Calculated properties

SnCdS$_{2}$ (space group P4mm, No. 99) / DFT-LDA (remark: doubtful) / density of states within about 0.2 eV of the Fermi energy: 0.151 states/eV per atom
CoPt (space group Pm-3m) / revPBE (remark: without LO-TO splitting) / maximum zone-center phonon frequency (no LO-TO splitting): 189 cm-1
TiPtSi (space group F-43m), on the lattice of HfPtSi / hybrid DFT (HSE06) / computed E$_{g}$ (direct): 2.466 eV
GeSc$_{2}$Te$_{4}$, sheet / DFT (PBEsol) / workfunction: 4.89 eV
YAlO$_{3}$ (space group I4/mcm, No. 140) / DFT (PBEsol) / lowest optical-branch frequency at the BZ center (negative for an imaginary mode): -171.0 cm-1 / ε$_{∞}$ (isotropic average): 4.369 / n$_{∞}$ (orientational average): 2.090 / n$_{e}$ − n$_{o}$: 0.108 [experiment: YAlO3 (Pnma): size of the birefringence = 0.017 (single crystal, at 589 nm); YAlO3 (orthorhombic distorted perovskite (Pbnm), Pnma): electronic permittivity = 3.625 (single crystal, along b, 300 K, spectroscopic ellipsometry); YAlO3 (orthorhombic, Pnma): refractive index = 1.938 (single crystal, at 589 nm, birefringent)]
Li$_{2}$AsPS$_{6}$ (space group Cm, No. 8), +3% biaxial strain in the (100) plane / PET-OMat-S+D3(BJ) (machine-learned potential) / volume: 20.7 Å3/atom
MoSeTe, sheet / DFT (r2SCAN) / electron effective mass: 0.59 m₀
LiLa$_{3}$In$_{4}$ (space group I4mm, No. 107) / DFT (PBEsol) / formation energy per atom: -0.47 eV per atom
Au8O3S (space group P-42m) / DFT (PBEsol) / computed band gap E$_{g}$: 0.39 eV
AlB$_{2}$N$_{3}$ (space group P6$_{3}$/mcm, No. 193) / GW (G0W0@PBE) / computed band gap E$_{g}$: 4.49 eV
Cr$_{4}$AlGeC$_{2}$ (space group P$\bar{6}$m2, No. 187) / PET-OMat-S (machine-learned potential) / shear modulus (VRH average): 96.22 GPa / Hill-averaged Young's modulus: 243.5 GPa / elastic modulus C$_{11}$: 295.0 GPa / elastic modulus C$_{12}$: 89.37 GPa / elastic modulus C$_{13}$: 123.3 GPa / elastic modulus C$_{33}$: 295.1 GPa
rhombohedral Sb, at 4 GPa / DFT-LDA (remark: doubtful) / density of states within about 0.2 eV of the Fermi energy: 0.106 states/eV per atom